Simulation summary

ScSbSe2Te (space group R3m) / SevenNet-l3i5+D3(BJ) (machine-learned potential) / volume: 26.9 Å³ per atom
Al₅P₃As₂ (space group R3m) / PBE / volume: 21.9 Å³ per atom
VWN₂ (space group Pmm2), [001] axis strained uniaxially by -1.6% / PET-OMat-S (machine-learned potential) / volume: 9.5 Å³ per atom
CdZnO2 (space group P3m1), -3% uniaxial strain along [0001] / WC / volume: 13.9 Å³ per atom
InGaN₂ (space group P3m1), -1.5% equibiaxial strain in (11-20) / PET-OMAD-S (machine-learned potential) / volume: 13.2 Å³ per atom
TaNbO₅ (space group Pm) / PET-MAD-S 1.6 (machine-learned potential) / volume: 13.8 Å³ per atom
Ti₂S₃Se (space group P3m1) / rev-vdW-DF2 / volume: 19.4 Å³ per atom
HgZn₃S₃Te (space group Cm), [001] axis strained uniaxially by +0.75% / r2SCAN / volume: 23.2 Å³ per atom
PtCuAl5 (space group Cm) / r2SCAN / volume: 15.1 Å³ per atom
Ni2PdIn3 (space group Cmmm), +1% biaxial strain in the (001) plane / WC / volume: 18.4 Å³ per atom
InGa₄AlN₆ (space group Cm) / MACE-MPA-0 (machine-learned potential) / volume: 12.1 Å³ per atom
InGaV2O8 (space group P-3m1) / PBE+U / volume: 13.6 Å³ per atom
cubic perovskite RbPbCl₃ (space group Pm-3m), pressurized to 2 GPa / r2SCAN / volume: 33.6 Å³ per atom
CdHgBr₄ (space group P-4m2), -1% equibiaxial strain in (001) / PBE+D3 / volume: 33.7 Å³ per atom
RuCoNiGe₆ (space group P3m1) / PBE / volume: 16.4 Å³ per atom
In₂Ga₃AlN₆ (space group Cm) / MACE-MPA-0+D3(BJ) (machine-learned potential) / volume: 12.5 Å³ per atom
PtSi (space group P6₃mc) / rVV10 / volume: 20.3 Å³ per atom [measured: PtSi (Pnma): volume = 14.79 Å³/atom (diffraction)]
Cu₃Al₂ (space group C2/m) / PET-OMat-S (machine-learned potential) / volume: 13.0 Å³ per atom
Pb₃ZrTi₂O₉ (space group Pmm2), +2% equibiaxial strain in (001) / PBE / volume: 14.1 Å³ per atom
SrCa₂F₆ (space group I4/mmm) / PBEsol / volume: 14.2 Å³ per atom
HfCu₃ (space group P6₃/mmc) / PET-OMat-S (machine-learned potential) / volume: 14.6 Å³ per atom
Mo₃GeSi₅ (space group Cm) / PET-OMat-S (machine-learned potential) / volume: 13.8 Å³ per atom
Zr₃GeO₈ (space group I-42m), +2.4% equibiaxial strain in (001) / PBEsol / volume: 11.2 Å³ per atom [measured: unstrained Zr3GeO8 (I-42m): volume = 10.91 Å³/atom (diffraction)]
HgTe (space group F-43m), +0.8% uniaxial strain along [001] / revPBE+D3(BJ) / volume: 35.0 Å³ per atom [measured: unstrained HgTe (F-43m): volume = 33.50 Å³/atom (diffraction)]
HfTi₃O₈ (space group P2/c), P2/c site ordering, fraction of unlike pairs = 25% / PBE / volume: 12.3 Å³ per atom
LiAg₅Ge₂ (space group Pm) / PBEsol / volume: 16.2 Å³ per atom
Ge₃Si₇ (space group R3m), -1.5% equibiaxial strain in (0001) / Tersoff (force field) / volume: 20.3 Å³ per atom
half-Heusler ScPtSb / LDA / volume: 20.6 Å³ per atom
Rh₂O₃ (space group R-3c), -0.8% equibiaxial strain in (0001) / r2SCAN / volume: 10.5 Å³ per atom
ScTi₃C₄ (space group Cmmm), -3% equibiaxial strain in (010) / PBEsol / volume: 9.9 Å³ per atom
Ag₂CuSn (space group Pmn2₁) / PBEsol / volume: 16.8 Å³ per atom
Ag / PBEsol / volume: 16.9 Å³ per atom [measured: volume = 17.06 Å³/atom (diffraction)]